{"formula": "PI₅", "sg": "P4/nmm", "xc": "HSEsol", "calculated band gap [eV]": 0.00}
{"formula": "TeSe₃O", "sg": "P1", "case": "+3% axial strain in the [010] direction", "xc": "r2SCAN", "remark": "doubtful: the cells may differ in a second way, such as a distortion that only some of them made, so their differences needn't come from the stated change", "calculated band gap [eV]": 1.34}
{"formula": "HgCd₃S₂Se₂", "sg": "R3m", "xc": "HSE06", "calculated band gap [eV]": 1.01}
{"formula": "Bi₂Ge₃O₉", "sg": "P6₃/m", "case": "(112̄0) in-plane biaxial strain of -2.4%", "xc": "PBEsol+D3", "calculated band gap [eV]": 2.94}
{"formula": "Mg₂RuCu", "sg": "P4/mmm", "case": "(110) in-plane biaxial strain of +3%", "xc": "HSE06", "calculated band gap [eV]": 0.00}
{"formula": "Mg₂Hg₃Zn₂Te₇", "sg": "R3m", "xc": "r2SCAN", "calculated band gap [eV]": 0.52}
{"formula": "Li₅AgSe₄", "sg": "C2/m", "xc": "TM", "calculated band gap [eV]": 0.00}
{"formula": "Ti₂Co", "sg": "I4/mmm", "case": "+2.4% axial strain in the [110] direction", "xc": "LDA", "calculated band gap [eV]": 0.00, "measured": "unstrained Ti2Co (Fd-3m): band gap 0 eV (a metal, no gap)"}